Computed values

rhombohedral LiMnRuBr₆ [R3] was studied in r²SCAN+U+rVV10, where its density equals 4.70 g/cm³ and its energy above competing phases equals 5 meV/atom. tetragonal Sr₂Cu₆P₅ [I4/mmm] was studied in GGA-PBE, where its net moment equals 0.0 μB/atom. Within DD-r²SCANH with spin-orbit coupling, trigonal LuCuSe₂ [P3m1] is found to have a theoretical band gap of 2.0 eV. Within GGA-PBE, orthorhombic CaYbTe₂ [Pnma] is found to have a net moment of 0.0 μB/atom. Within r²SCAN+U+rVV10, KNiFeCl6 [P21/m] is found to have an energy of formation of -1.2 eV/atom. Within r²SCAN+rVV10, tetragonal RbCuF₃ [P4/mbm] is found to have a largest atomic moment of 0.72 μB, a magnetisation of 0.00 T and a lead of parallel spins over the best other order of -55 meV per magnetic atom. Within PET-OMat, by heating in classical dynamics, monoclinic Cu₂NiO₃ [C2/m] (temperature: 1200) is found to have a temperature of its mean structure's first change of symmetry in dynamics under a universal potential of 112 K. Within r²SCAN+rVV10, trigonal LiZrSe₂Cl [P3̄m1] is found to have a density of 4.13 g/cm³, an energy above competing phases of 38 meV/atom and a cohesive energy of 4.62 eV/atom. Within r²SCAN, cubic Sc₂ZnGe [Fm3̄m] is found to have an energy of formation of -0.6 eV/atom. Within r²SCAN+U, orthorhombic AcBiFe₂O₆ [Imm2] is found to have an energy of formation of -2.2 eV/atom. Within r²SCAN+U, triclinic K₄MnMo₃O₁₂ [P1̄] is found to have an energy of formation of -2.2 eV/atom. Within r²SCAN, tetragonal NaBa₂CuO₄ [P4/mmm] is found to have a net moment of 0.0 μB/atom. Within r²SCAN, PtSnF6 [R-3] is found to have a net moment of 0.0 μB/atom. Within r²SCAN+rVV10, monoclinic Fe₃(H₂PO₄)(PO₄)(OH)₅·H₂O [Cm] is found to have a density of 3.00 g/cm³, an energy above competing phases of 40 meV/atom and a cohesive energy of 4.52 eV/atom. tetragonal KBaCo₂O₄ [I4̄] was studied in r²SCAN+U, where its largest atomic moment equals 2.79 μB, its magnetisation equals 0.10 T and its lead of parallel spins over the best other order equals -117.1 meV per magnetic atom. Within PBEsol+DMFT at 600 K, paramagnetic, tetragonal Sr₂CuO₂Cl₂ [I4/mmm] (double counting: following, kelvin: 600) is found to have a paramagnet's largest lasting local moment along one axis by DMFT of 0.8 μB and a largest instantaneous local moment along one axis by DMFT of 0.92 μB. Within GGA-PBE, cubic ordered TiTa₀.₅Nb₀.₅ [F4̄3m] is found to have a net moment of 0.3 μB/atom. trigonal CsBa₂YPa₂O₉ [P3̄m1] was studied in r²SCAN, where its energy of formation equals -3.5 eV/atom. monoclinic NaBiO₂ [Pm] was studied in rev-vdW-DF2, where its energy of formation equals -1.4 eV/atom. monoclinic AgCu(SeO₃)₂ [P2₁/m] was studied in r²SCAN, where its theoretical band gap equals 0.4 eV. In the lab, PbBiO2Cl (Cmcm) shows an optical gap of 2.45 eV (at an unstated temperature, by diffuse reflectance, on a powder). Within HSE06+D3, perite (PbBiO₂Cl) is found to have a theoretical band gap of 3.0 eV. MgTi2O4 [P-4m2] was studied in GGA-PBE, where its volume equals 11 Å³/atom. monoclinic NaMnB₂O₅ [C2/c] was studied in r²SCAN+U, where its largest atomic moment equals 3.33 μB, its magnetisation equals 0.49 T and its lead of parallel spins over the best other order equals 1 meV per magnetic atom. LiHgMoO4 [P-1] was studied in r²SCAN, where its Bader charge of O equals -1.07 e. Within r²SCAN+U, triclinic LiMn₂AsO₆ [P1] is found to have a theoretical least direct gap of 1.46 eV. Within r²SCAN+rVV10, trigonal SnBiAsTe [P3m1] is found to have a volume of 32 Å³/atom. Within GGA-PBE, rhombohedral TbMg₆ [R3̄m] is found to have a density of 3.01 g/cm³, an energy above competing phases of 17 meV/atom and a states at Fermi level of 0.47 per eV per atom. Within r²SCAN, tetragonal MnTh₃Sb₂N₃ [P4/nmm] is found to have a largest atomic moment of 3.98 μB, a magnetisation of 0.00 T, a size of the spin polarisation at Fermi level of 0.0 % and a lead of parallel spins over the best other order of -348 meV per magnetic atom. Within r²SCAN, trigonal LiThON [P3m1] is found to have a volume of 16 Å³/atom. monoclinic Na₂MnRuO₄ [P2/m] was studied in r²SCAN+U (remark: the magnetic order is undecided), where its largest atomic moment equals 4.06 μB, its magnetisation equals 0.00 T and its lead of parallel spins over the best other order equals -128 meV per magnetic atom. chalcopyrite ZnSiP₂ was studied in a fit to the RPA's screening (on r²SCAN's bands), where its inverse range of the screening equals 1.26 Å⁻¹. trigonal IrW₂Te₄I₃ [P312] was studied in HSE, where its theoretical band gap equals 1.3 eV.